Compound  Space group  Case  lab value  Theory  Calculated band gap Eg [eV]
ordered Ba0.5Sr0.5Si2  P2/m  -  -  MS-PBEl  0.00
alpha-CO  P213  at 2 GPa  -  DD-RSH-CAM  11.64
LaLuCu2O5  Cm  +3.6% uniaxial strain along [010]  -  DFT-r2SCAN  0.00
CsInVCl6  P312  spins parallel  -  r2SCANh  2.14
Ir3Pd  Pmmn  -  -  DFT-HSE06  0.00
Pt2Pb5  R-3m  -  -  r2SCAN+rVV10  0.00
ZrTe5  Cmcm  -2% biaxial strain in the (001) plane  unstrained ZrTe5 (orthorhombic Cmcm): band gap = 0.01 eV (single crystal, 2 K, magneto-optical transmission)  HSE06+D3(BJ)  0.00
In5GaP3Sb3  P3m1  +2.4% uniaxial strain along [0001]  -  DFT-HSE06  0.00
CaMg5Se6  C2/m  +1.6% biaxial strain in the (100) plane  -  WC  1.97
AgLiIn2Te4  C2  -  -  DFT-HSE06  1.70
RbGaBr6  P1  -  -  DFT-r2SCAN  2.49
KMg4PAs2  P4/mmm  -  -  DFT-HSE06  1.81
Ru6Cd5P  Immm  -  -  DFT-HSE06  0.00
Ru3Ni  Pmm2  -  -  LAK  0.00
SrLa2SnO6  R3  +2% biaxial strain in the (0001) plane, other dimensions held  -  GW (G0W0@r2SCAN)  5.06
Pd3Cu2  R-3m  -  -  TM  0.00
W5Mo4  I4/mmm  +1.5% uniaxial strain along [110]  -  DFT-PBEsol  0.00
AgMnZnAsTe4  I-4  -  -  GW (G0W0@HSE06)  1.42
KTlInF7  Amm2  -  -  vdW-DF-cx  2.53
NpH3  P-3m1  +1.2% biaxial strain in the (0001) plane  -  DFT-HSE06  0.00
WPt3  R-3m  -  -  DFT-HSE06  0.00
MgIn2S4  I422  at 4 GPa  -  TASK  2.60
Al2W3O12  Pbcn  -  -  DFT-HSE06  6.12
NbAu2Co  P4/mmm  on the lattice of NbIr2Co  -  PBEsol+DMFT  0.00